{"compound": "ZB AsGa(110) surface", "system": "film thickness 8.0 Å", "observed": "bulk AsGa (F-43m): band gap 1.4 eV (300 K)", "method": "HSE06", "calculated energy band gap [eV]": 1.7}
{"compound": "As4BrCl3S2Se2", "space_group": "Pm", "method": "LDA", "calculated energy band gap [eV]": 1.1}
{"compound": "w-BN", "space_group": "P63mc", "system": "(11-20) surface, 7.6 Å film", "observed": "bulk BN (phase not stated): band gap 6.4 eV (300 K, indirect)", "method": "HSE06", "calculated energy band gap [eV]": 5.4}
{"compound": "CN2Nb4(100) surface", "space_group": "I4/mmm", "system": "film thickness 8.9 Å", "method": "r2SCAN", "calculated energy band gap [eV]": 0.0}
{"compound": "Al2GaInO6", "space_group": "R3", "method": "PBE", "calculated energy band gap [eV]": 2.8}
{"compound": "guanajuatite (Bi2Se3)", "system": "(100) surface, film thickness 5.8 Å", "observed": "bulk Bi2Se3 (tetradymite, R-3m): band gap 0.27 eV (298 K)", "method": "HSE06@PBE", "calculated energy band gap [eV]": 1.6}
{"compound": "AuCuSnBi", "space_group": "P3m1", "system": "(11-20) surface, 4.4 Å film", "method": "PBE", "calculated energy band gap [eV]": 0.0}
{"compound": "AlInO3", "space_group": "R32", "method": "HSEsol", "calculated energy band gap [eV]": 3.9}
{"compound": "CuLiO(110) surface", "space_group": "I4/mmm", "system": "film thickness 12.0 Å", "method": "PBE", "calculated energy band gap [eV]": 1.6}
{"compound": "zircon-type BNbO4(110) surface", "system": "film thickness 8.7 Å", "method": "HSE06@PBE", "calculated energy band gap [eV]": 4.9}
{"compound": "Cl3GeRb", "space_group": "P21/m", "observed": "optical gap 3.9 eV (powder, UV-visible absorption edge)", "method": "HSE06@PBE", "calculated energy band gap [eV]": 4.5}
{"compound": "HfTe2", "system": "atomically thin sheet", "method": "HSE06", "calculated energy band gap [eV]": 0.3}
{"compound": "SnSiO4", "space_group": "Cmmm", "system": "(010) surface, 6.4 Å film", "method": "HSE06", "calculated energy band gap [eV]": 3.2}
{"compound": "GaPSe4(100) surface", "space_group": "I-4", "system": "film thickness 12.0 Å", "method": "SCAN", "calculated energy band gap [eV]": 1.6}
{"compound": "chalcopyrite CuInSe2(110) surface", "space_group": "I-42d", "system": "film thickness 4.2 Å", "observed": "bulk CuInSe2 (I-42d): band gap 1.04 eV (298 K)", "method": "PBEsol", "calculated energy band gap [eV]": 1.2}
{"compound": "α-quartz O2Si(10-10) surface", "space_group": "P3221", "system": "film thickness 11.4 Å", "observed": "bulk O2Si (quartz, P3121): band gap 9.0 eV (approximate)", "method": "HSE06@PBE", "calculated energy band gap [eV]": 4.5}
{"compound": "Bi4SSb4Se6Te5", "space_group": "Pm", "method": "HSE06@PBE", "calculated energy band gap [eV]": 0.4}
{"compound": "HgSiN2", "space_group": "P3m1", "system": "(11-20) surface, 9.4 Å film", "method": "r2SCAN", "remark": "doubtful: the cells may differ in a second way, such as a distortion that only some of them made, so their differences needn't come from the stated change", "calculated energy band gap [eV]": 0.9}
{"compound": "ReSTe", "space_group": "F-43m", "system": "(001) surface, 15.1 Å film", "method": "PBE", "calculated energy band gap [eV]": 0.0}
{"compound": "TaWMo", "system": "(100) film, about 8 Å thick (on the ordered crystal's own axes), with Ti for the outermost Mo", "method": "r2SCAN", "calculated energy band gap [eV]": 0.0}
{"compound": "AlInN5Sc3", "space_group": "Imm2", "method": "r2SCAN", "calculated energy band gap [eV]": 1.3}
{"compound": "HfZrSe2Te2", "system": "sheet", "method": "WC", "calculated energy band gap [eV]": 0.0}
{"compound": "GeS2Se2Sn", "space_group": "P2/m", "system": "atomically thin sheet, thickness of 3 layers", "method": "HSE03", "calculated energy band gap [eV]": 0.7}
{"compound": "rutile GeO2(100) surface", "system": "film thickness 11.1 Å", "observed": "bulk GeO2 (rutile, P42/mnm): optical gap 5.35 eV (direct-allowed transition)", "method": "HSE06", "calculated energy band gap [eV]": 3.9}
{"compound": "ordered Ga0.25Al0.75N", "space_group": "Cm", "observed": "Ga0.25Al0.75N (alloy, wurtzite, P63mc): band gap 5.25 eV (film, 300 K, deep-UV photoluminescence)", "method": "LDA", "calculated energy band gap [eV]": 3.5}
{"compound": "ordered PbSe0.5Te0.5", "space_group": "Pmc21", "observed": "PbSe0.5Te0.5 (alloy, Fm-3m): band gap 0.3 eV (300 K, optical gap)", "method": "PBEsol", "calculated energy band gap [eV]": 0.3}
{"compound": "HInO2(100) surface", "space_group": "Pmn21", "system": "film thickness 8.2 Å", "observed": "HInO2 (Pmn21): optical gap 3.7 eV (at an unstated temperature, by diffuse reflectance, on a powder)", "method": "AM05", "calculated energy band gap [eV]": 1.5}
{"compound": "Mg2Na4S3Se", "space_group": "Fmm2", "method": "PBE0", "calculated energy band gap [eV]": 4.4}
{"compound": "ClCu", "system": "film with its surfaces parallel to the (110) planes, approximately 9 Å thick, with F on the outermost Cl sites", "method": "PBE+D3(BJ)", "calculated energy band gap [eV]": 0.7}
{"compound": "ordered PbS0.5Se0.5(11-20) surface", "space_group": "R-3m", "system": "film thickness 4.3 Å", "observed": "bulk PbS0.5Se0.5 (alloy, Fm-3m): band gap 0.33 eV (300 K)", "method": "PBEsol", "calculated energy band gap [eV]": 1.6}
{"compound": "BiNaS2", "system": "film with its surfaces parallel to the (11-20) planes, approximately 8 Å thick, {110} in cubic notation, with titanium replacing the outermost bismuth", "method": "HSE06", "calculated energy band gap [eV]": 0.0}
{"compound": "MgO3Si(100) surface", "space_group": "C2/m", "system": "film thickness 20.7 Å", "observed": "bulk MgO3Si (enstatite, Pbca): band gap 8.8 eV (300 K, normal-incidence specular reflectance)", "method": "WC", "calculated energy band gap [eV]": 3.2}